Computed values

We ran r2SCAN on Sc$_2$BiSbO$_6$ (R3) and found that its polycrystalline shear modulus in the Voigt-Reuss-Hill approximation is 39.54 GPa, its isotropic Young's modulus in the Voigt–Reuss–Hill (VRH) scheme is 90.51 GPa, its elastic stiffness constant C$_{11}$ is 137.9 GPa, its elastic stiffness constant C$_{12}$ is 43.49 GPa and its elastic stiffness constant C$_{13}$ is -4.20 GPa.

When NaBa$_2$O$_6$Br (Fm-3m) is calculated with PBEsol (remark: doubtful), the static dielectric constant ε$_0$ is 12.

We ran SevenNet-0 (machine-learned potential) on Au$_2$HgSiSTe$_3$ (Cm) and found that its K$_0$ is 21 GPa.

When VPt$_2$Se$_5$Te (P3m1) is calculated with LDA, the density of states N(E) averaged over approximately E$_F$ ± 0.2 eV is 0.405 states/eV per atom, the degree of spin polarisation around E$_F$ is 68.20 % and the largest on-site spin moment is 1.321 μ_B.

When Ag4Co (Ibam) (+0.75% uniaxial strain along [100]) is calculated with PET-OMat-S (machine-learned potential), the cell volume per atom is 17 A^3/atom.

When GaAl$_4$As$_4$Sb (Imm2) is calculated with GFN1-xTB (tight binding), the cell volume per atom is 23 A^3/atom.

When Sn$_2$MnTe$_4$ (C2/m) (spiral magnetic structure, 120° turn angle) is calculated with optB86b-vdW, the magnetic moment is 0.0 Bohr magnetons per atom.

We ran PBEsol on VMnCo$_6$ (P-6m2) and found that its formation energy from the elements is -0.1 eV atom⁻¹.

When ordered Hf$_{0.75}$Zr$_{0.25}$O$_2$ (I-42m) ((001)-plane biaxial strain: +2%) is calculated with LDA, the calculated band-gap energy is 3.9 eV.

We ran GFN1-xTB (tight binding) on Ga4NAs3 (Cm) (at 2.5 GPa) and found that its cell volume per atom is 20 A^3/atom.

Experimentally, KZnP (P63/mmc) has a volume of 24.48 Å³/atom (diffraction). We ran r²SCAN+D3(BJ)+SOC on KZnP (P-6m2) and found that its cell volume per atom is 24 A^3/atom.

We ran PBEsol on Mo$_2$Ag$_3$Co$_3$ (Amm2) (uniaxial strain ε = +3% along [010]) and found that its density of states N(E) averaged over approximately E$_F$ ± 0.2 eV is 1.104 states/eV per atom, its degree of spin polarisation around E$_F$ is -0.45 %, its largest on-site spin moment is 0.664 μ_B, its strain-induced change in total energy is 5.662 meV/atom and its longitudinal stress in uniaxial tension (+) or compression (−) is 3.650 GPa.

When Ta$_2$Ni$_2$AlIn (P-4m2) is calculated with HISS (remark: doubtful), the electron effective mass is 0.15 m0.

We ran MACE-MPA-0 (machine-learned potential) on V$_3$SnGe$_5$ (C2) and found that its formation energy from the elements is -0.1 eV atom⁻¹.

When Mg$_2$CdZnS$_4$ (Cm) (R3m-ordered) is calculated with PBEsol (remark: doubtful: it relaxed to a cell whose proportions differ from the given one's by over 8%), the cell volume per atom is 22 A^3/atom.

When Hg$_3$ZnS$_2$Te$_2$ (P3m1) (under biaxial strain of +2.4% in the (0001) plane, other dimensions fixed) is calculated with r2SCAN, the mean nearest-neighbor separation is 2.588 Å, the shortest Te–neighbor distance in the first coordination shell is 2.708 Å and the longest Te bond length in the first coordination shell is 2.851 Å.

We ran PBEsol on SrMgYTaO$_6$ (F-43m) and found that its formation energy from the elements is -3.0 eV atom⁻¹.

We ran PBEsol+DMFT on Hf5TaVC3 (P3m1) (at 4.5 GPa) and found that its calculated band-gap energy is 0.0 eV.

When Sc$_4$O (Cmce) is calculated with TM, the formation energy from the elements is -1.2 eV atom⁻¹.

When Sn$_2$LaTaO$_6$ (R-3) is calculated with TASK, the lowest photon energy hν with α ≥ 10 μm⁻¹ is 4.267 eV, the R at 589 nm is 14.42 %, the 589 nm refractive index is 2.224, the extinction coefficient κ (λ = 589 nm) is 0.000, the 193 nm refractive index is 2.396 and the extinction coefficient κ (λ = 193 nm) is 1.160.

We ran PET-OMat-S (machine-learned potential) on TiNb2Pb (P42/mmc) (remark: doubtful: the cell is unstable against strain in DFT) and found that its K$_0$ is 125 GPa.

We ran PBEsol on Mg3S2Te (P63mc) and found that its cell volume per atom is 26 A^3/atom.

We ran HSE06 on IrCo$_2$Ni$_2$Al$_5$ (R3m) and found that its density of states N(E) averaged over approximately E$_F$ ± 0.2 eV is 0.192 states/eV per atom, its degree of spin polarisation around E$_F$ is 47.46 % and its largest on-site spin moment is 1.451 μ_B.

We ran PBEsol on Na$_2$CN$_2$ (C2/m) and found that its cell volume per atom is 13 A^3/atom.